DFT results

Calculations on Ca2PbSnO6 [P4/mmm] with MACE-MPA-0 (machine-learned potential) yield a second-order elastic constant C$_{44}$ of 49.05 GPa.
Calculations on Mn2FeTe3 [R32] (-2.25% biaxial strain in the (0001) plane, other dimensions held) with DFT-PBE yield a D(E) averaged from about 0.4 eV below to about 0.4 eV above E$_{F}$ of 1.033 states/eV per atom, a degree of spin polarisation around E$_{F}$ of -39.72 %, a largest local magnetic moment (spin contribution) of 3.472 Bohr magnetons and a mean in-plane stress σ$_{∥}$ (positive = tensile) of -2.881 GPa.
With DFT-PBEsol, we obtain for Hf$_{4}$CN$_{3}$ [I4/mmm] (under 4 GPa pressure) a D(E) averaged from about 0.2 eV below to about 0.2 eV above E$_{F}$ of 0.254 states/eV per atom.
Calculations on WMoP3Bi [Cm, monoclinic] with PET-MAD-S 1.6 (machine-learned potential) yield a Hill shear modulus of 96.36 GPa, an isotropic Young's modulus in the Voigt–Reuss–Hill (VRH) scheme of 237.3 GPa, a polycrystalline Poisson's ratio ν (Hill average) of 0.231, a longitudinal sound velocity v$_{l}$ (polycrystalline) of 5.404 km/s, a transverse acoustic velocity v$_{T}$ in polycrystalline form of 3.196 km/s and a θ$_{D}$^el of 409.4 K.
Calculations on CuVOTe [P4/nmm] (-1% equibiaxial strain in (001)) with DFT-PBEsol yield a magnetic moment per atom of 0.52 μB/atom.
With MACE-MPA-0 (machine-learned potential), we obtain for PdO [P63mc] a formation energy from the elements of -0.13 eV/atom. In the lab, PdO (P42/mmc) shows a formation enthalpy of -0.599 eV/atom (298 K, Kubaschewski thermochemical tables).
Calculations on a sheet of W2Te3S (+1.5% biaxial strain in its plane) with DFT-PBEsol yield a computed band gap of 1.12 eV.
Calculations on rocksalt InAs [Fm$\bar{3}$m] with DFT-PBEsol yield a D(E) averaged from about 0.2 eV below to about 0.2 eV above E$_{F}$ of 0.567 states/eV per atom and a mean carrier speed at the Fermi energy of 8.464 10⁵ m/s.
With DFT-r2SCAN, we obtain for ordered Sn$_{0.25}$Si$_{0.75}$O$_{2}$ [Cmmm] a conduction-band effective mass of 0.37 m_e.
Calculations on B3 ZnO (+1% equibiaxial strain in (111)) with DFT-PBE yield a volume per atom of 12.5 Å³ per atom. Measurements on unstrained ZnO (P63mc) find a volume of 11.90 Å³/atom (293 K, diffraction).
With GW (G0W0 from PBE), we obtain for GaAl$_{2}$PAs$_{2}$ [P3m1] (under 6 GPa pressure) a computed direct gap E$_{g}$,dir of 2.735 eV.
Calculations on Al6PAs5 [Pm] (-4.5% biaxial strain in the (001) plane) with DFT-PBE yield a conduction-band effective mass of 0.30 m_e.
With DFT-PBEsol, we obtain for an isolated sheet of HfSnS$_{2}$Se$_{2}$ (isotropic in-plane strain of -1.6%) a D(E) averaged from about 0.2 eV below to about 0.2 eV above E$_{F}$ of 0.158 states/eV per atom, a strain energy per atom of 5.574 meV per atom and a mean normal membrane stress (tension positive) of -1.384 N/m.
With PET-OMAD-S (machine-learned potential), we obtain for Zr$_{2}$CN [P$\bar{3}$m1] a formation energy from the elements of -1.48 eV/atom.
With DFT-PBE, we obtain for GeSi$_{2}$O$_{6}$ [C2] (uniaxial strain ∥ [100]: +2.4%) a conduction-band effective mass of 0.55 m_e.
Calculations on ε-FeSi [P213] (+1% biaxial strain in the (111) plane) with DFT-r2SCAN yield a strain energy per atom of 3.432 meV per atom and a mean in-plane stress σ$_{∥}$ (positive = tensile) of 5.193 GPa.